Computed values

formula	symmetry	system	lab value	theory	remark	result
F6 H1 Li5	No. 5	-	-	HSE06	-	theoretical smallest valence-to-conduction band separation at the same k-point 10.19 eV; density 2.41 g/cm3; energy relative to the most stable decomposition products 63 meV per atom
AgNO3	P63/m	-	-	r2SCAN	-	theoretical smallest valence-to-conduction band separation at the same k-point 2.79 eV
Be1 In2 Te4	No. 121	-	-	PBE	-	theoretical smallest valence-to-conduction band separation at the same k-point 0.90 eV
Cs1 Fe1 O2	No. 227	-	-	HSE06	-	theoretical smallest valence-to-conduction band separation at the same k-point 5.08 eV; density 4.73 g/cm3
Al1 F6 Zr1	No. 225	-	-	PBE	-	theoretical smallest valence-to-conduction band separation at the same k-point 0.16 eV
TmNiSb	F-43m	-	-	HSE06	4f levels left out	theoretical smallest valence-to-conduction band separation at the same k-point 1.52 eV
Li2CoAlO4	P4122	-	-	r2SCAN+U	-	theoretical smallest valence-to-conduction band separation at the same k-point 3.36 eV
Cs2 O6 Te1 Ti1	No. 225	-	-	r2SCAN	-	theoretical smallest valence-to-conduction band separation at the same k-point 1.20 eV
Cl4 F1 Pa1	No. 87	-	-	r2SCAN	-	theoretical smallest valence-to-conduction band separation at the same k-point 2.73 eV
NaB3O5	P21/c	-	-	r2SCAN+rVV10	-	theoretical smallest valence-to-conduction band separation at the same k-point 5.92 eV
Bi1 Cd3 I3	No. 160	-	-	HSE06	-	theoretical smallest valence-to-conduction band separation at the same k-point 2.11 eV
I10 Pb2 S2 Sr5	No. 156	-	-	HSE06	-	theoretical smallest valence-to-conduction band separation at the same k-point 2.21 eV
Ba2AgIO6	Fm-3m	-	-	HSE06	-	theoretical smallest valence-to-conduction band separation at the same k-point 1.60 eV
CdI2	R-3m	-	CdI2 (P63mc): smallest direct gap 3.8 eV (at an unstated temperature, by optical reflectivity, on a single crystal); CdI2 (phase not stated): density 5.7 g/cm³ (298 K)	HSE06+D3	-	theoretical smallest valence-to-conduction band separation at the same k-point 3.39 eV; density 5.92 g/cm3
O4 Pt1 Th1	No. 18	-	-	r2SCAN+rVV10	-	theoretical smallest valence-to-conduction band separation at the same k-point 1.28 eV
NaCa2ScS4	Cmmm	-	-	HSE06	-	theoretical smallest valence-to-conduction band separation at the same k-point 2.97 eV
F2 La3 O4 Rb1	No. 164	-	-	HSE06	-	theoretical smallest valence-to-conduction band separation at the same k-point 5.05 eV; density 5.57 g/cm3; energy relative to the most stable decomposition products 55 meV per atom
α-BaCu₂S₂	-	-	band gap 2.3 eV (α)	HSEsol	-	theoretical smallest valence-to-conduction band separation at the same k-point 1.96 eV; density 5.82 g/cm3; energy relative to the most stable decomposition products -38 meV per atom
LiCuS	P1	-	-	HSE06	-	theoretical smallest valence-to-conduction band separation at the same k-point 2.24 eV; density 3.68 g/cm3; energy relative to the most stable decomposition products 15 meV per atom
Bi1 O2 Tl1	No. 11	-	-	r2SCAN+rVV10	-	theoretical smallest valence-to-conduction band separation at the same k-point 2.19 eV
Cs3 H5 Mn1	No. 140	-	-	r2SCAN	-	theoretical smallest valence-to-conduction band separation at the same k-point 2.55 eV
Hg2 La2 O2 Te3	No. 119	-	-	HSE06	-	theoretical smallest valence-to-conduction band separation at the same k-point 1.33 eV
Cd13 Sb10	No. 2	-	-	HSE06	-	theoretical smallest valence-to-conduction band separation at the same k-point 0.60 eV
(C₁₂H₈Cl)Cl	No. 2	-	-	r2SCAN+D4	-	theoretical smallest valence-to-conduction band separation at the same k-point 2.70 eV
CsCrS2	R-3m	-	-	HSE06	-	theoretical smallest valence-to-conduction band separation at the same k-point 2.57 eV
O5 Pb1 Si1 Ti1	No. 69	-	-	HSE06	-	theoretical smallest valence-to-conduction band separation at the same k-point 4.13 eV
Br1 O4 P1 Th1	No. 14	-	-	r2SCAN+rVV10	-	theoretical smallest valence-to-conduction band separation at the same k-point 3.55 eV
Pb2(OH)Cl3·4H2O	P1	no spin	-	r2SCAN+rVV10	-	theoretical smallest valence-to-conduction band separation at the same k-point 4.01 eV
Bi1 Cl1 Se1	No. 62	-	-	HSE06	-	theoretical smallest valence-to-conduction band separation at the same k-point 2.42 eV
Ba2 O2 Pt1	No. 139	-	-	r2SCAN	-	theoretical smallest valence-to-conduction band separation at the same k-point 1.20 eV
Cr2 Cu1 O6 V1	No. 146	-	-	r2SCAN	-	theoretical smallest valence-to-conduction band separation at the same k-point 0.17 eV
Ca1 Na1 P1	No. 216	-	-	HSE06	-	theoretical smallest valence-to-conduction band separation at the same k-point 2.77 eV